Simulation summary

In6AlP3As4 in Cm, Sn substituting for As (site 4 of 4), 1 in 12 / DFT (r2SCAN) / energy of substitution 0.6 eV
BaMg(110) in #123, 12.2 Å thick film / PET-OMat-S (machine-learned potential) / γ$_{surf}$ 0.3 J m⁻²
VPt$_{2}$Pd$_{6}$ in #69, neutral Pt vacancy, 27-atom cell, μ$_{i}$ = μ$_{i}$(pure element) / hybrid DFT (HSE06) (remark: doubtful: it includes the strain energy of another functional's geometry) / defect formation energy 1.3 eV
ZrIn$_{2}$ in #141 / DFT (PBEsol) / heat of formation -0.4 eV per atom; vs lab value: formation enthalpy = -114.6 kJ/mol (298 K, drop solution calorimetry in liquid aluminium)
Ca3MnGa3Ge2, (10-10) film, about 12 Å thick (on the ordered crystal's own axes), with Mg for the outermost Ca / DFT (r2SCAN) / magnetic moment 0.4 Bohr magnetons per atom
Hf$_{6}$PtSn in #200, Ir atom occupying a Pt lattice site, substitution level 1/4 / hybrid DFT (HSE06) / energy of substitution 0.5 eV
TaTi$_{2}$C$_{3}$(11$\bar{2}$0) in #164, 9.2 Å thick film / r²SCAN+SOC / average DOS within approximately ±0.2 eV of the Fermi level 0.363 states/eV per atom
Zn$_{2}$Hg$_{2}$SeTe$_{2}$S in #1 / hybrid DFT (HSE06) / theoretical E$_{g}$ 0.8 eV
CuIn$_{2}$AsTe$_{2}$ in #119, neutral Cu-on-In antisite, 30-atom simulation cell / hybrid DFT (HSE06) / theoretical widest gap in the density of states around E$_{F}$ 0.558 eV / theoretical gap between the highest occupied and lowest unoccupied levels 0.000 eV
ZrTa$_{2}$ in #227 / DFT (PBEsol) / average DOS within approximately ±0.4 eV of the Fermi level 1.709 states/eV per atom
Zr$_{3}$Ti$_{3}$SiAs$_{2}$ in #157 / DFT (r2SCAN) / cell length a 6.962 Å / c-axis length 3.776 Å
Ru$_{2}$Co$_{5}$Cu$_{5}$ in #156, Ni atom occupying a Cu lattice site (site 3 of 5), 6.67% Ni substitution / DFT (PBEsol) / average DOS within approximately ±0.4 eV of the Fermi level 0.901 states/eV per atom / spin polarization around the Fermi energy -19.20 % / M$_{tot}$ per cell 20.79 μ_B / largest atomic spin magnetic moment 1.677 μ_B